DFT results

| formula | space group | system | functional | remark | result | expt. |
|---|---|---|---|---|---|---|
| SnMoS4 | P-6m2 | under -2% of biaxial strain in the (0001) plane | PBE0 | - | theoretical widest gap near the Fermi level 1.593 eV; theoretical gap between filled and empty levels 1.593 eV | - |
| HgZnSeTe | R3m | neutral Se-on-Hg antisite, 28-atom cell | PBE0 | doubtful | theoretical widest gap near the Fermi level 1.079 eV; theoretical gap between filled and empty levels 1.079 eV | - |
| sulphohalite (Na6S2O8FCl) | - | neutral native Na interstitial, 36-atom cell | PBE+D3 | - | theoretical widest gap near the Fermi level 4.684 eV; theoretical gap between filled and empty levels 0.000 eV | - |
| Zn5S3Se2 | R3m | - | HSE06+D3(BJ) | - | theoretical widest gap near the Fermi level 2.639 eV; theoretical gap between filled and empty levels 2.639 eV | - |
| SnSSe | P3m1 | - | LAK | - | theoretical widest gap near the Fermi level 1.153 eV; theoretical gap between filled and empty levels 1.153 eV | SnSSe (alloy, P-3m1): band gap = 1.59 eV (nanostructure, diffuse reflectance) |
| BiSbAs2O10 | P-1 | - | PBE | doubtful | theoretical widest gap near the Fermi level 1.097 eV | - |
| Sn2HfGeN4 | Cm | Sb-on-Sn substitution (site 1 of 2), 12.5% Sb | r2SCAN | doubtful: the moment doesn't fit the electron count, so bands are partly filled on this k-mesh | theoretical widest gap near the Fermi level 1.084 eV; theoretical gap between filled and empty levels 0.000 eV | - |
| wurtzite SiGe | - | - | PBEsol | - | theoretical widest gap near the Fermi level 0.297 eV; theoretical gap between filled and empty levels 0.297 eV | Si0.5Ge0.5 (alloy, amorphous): optical gap = 1.45 eV (film, hydrogenated a-Si,Ge:H, about 50 at.% Ge, glow discharge, Tauc plot) |